Simulation summary

SevenNet-0 (machine-learned potential) predicts that Hf4CN3 [Pm-3m] has a formation energy from the elements of -1.63 eV per atom.

DFT (PBE) gives MgZnF4 [Cmmm] a formation energy from the elements of -2.92 eV per atom.

DFT (PBE) predicts that lithium tantalate [C2/m] (remark: doubtful: it includes the strain energy of another functional's geometry) has a formation energy from the elements of -2.74 eV per atom. In experiments on LiTaO3 (rhombohedral, R3c), the formation enthalpy is -1416 kJ/mol, or -2.935 eV/atom (powder, 298 K, oxide melt solution calorimetry with thermochemical cycle).

DFT (PBEsol) predicts that Pb3Sn2SeTe4 [I4mm] has a formation energy from the elements of -0.36 eV per atom.

MACE-MPA-0 (machine-learned potential) gives a sheet of Hf4Te3Se5 a formation energy from the elements of -1.17 eV per atom.

rev-vdW-DF2 gives CrOCl [Pmmn] a formation energy from the elements of -1.72 eV per atom. Measurements on it find a formation enthalpy of -566.47 kJ/mol, or -1.957 eV/atom (298 K).

MACE-MPA-0 (machine-learned potential) gives Na3Cl2Br [P-6m2] a formation energy from the elements of -1.80 eV per atom.

DFT-LDA predicts that GaAl4P4As [Cm] (remark: doubtful: it includes the strain energy of another functional's geometry) has a formation energy from the elements of -0.53 eV per atom.